Formula; Symmetry; System; Functional; Theoretical VBM–CBM gap [eV]; lab value
aluminum vanadium oxide AlVO4; #216; -; SCAN; 3.65; -
Sb2BiPTe2Se4; #8; -; HSE06+D3(BJ); 0.75; -
intermetallic Sr4ZnIn; #123; -2.4% uniaxial strain along [001]; HSE06; 0.00; -
potassium silver lead fluoride KAgPbF6; #149; -; r2SCAN; 1.50; -
magnesium cadmium zinc telluride MgCdZn5Te7; #160; -; r2SCAN; 1.62; -
yttrium niobium oxide YNbO4; #13; -; WC; 3.32; YNbO4 (monoclinic fergusonite, C2/c): band gap 4.55 eV (powder, UV-vis diffuse reflectance)
Na6B2AsP3; #146; -; revM06; 3.83; -
Si5C3; Amm2; at 16 GPa; HSE06; 0.00; -
RbAlS2; Ama2; -; HSE06; 4.18; -
strontium magnesium sulfide SrMg2S3; #164; on the lattice of CaMg2S3; DD-PBE0; 3.54; -
magnesium oxide MgO; -; -; DD-RSH-CAM; 8.50; band gap 7.77 eV
intermetallic InAl2; #139; -; HSE06; 0.00; -
Al2Se5; I4/m; -1% uniaxial strain along [100]; evGW0@r2SCAN; 2.71; -
SnPb2SSe2; P-3m1; -; HSE06; 0.44; -
PtSnSeS2; C2/m; -1.5% biaxial strain in the (010) plane; HSE06; 2.02; -
hafnium lead carbide Hf2PbC; #194; +0.75% biaxial strain in the (0001) plane; HSE06; 0.00; -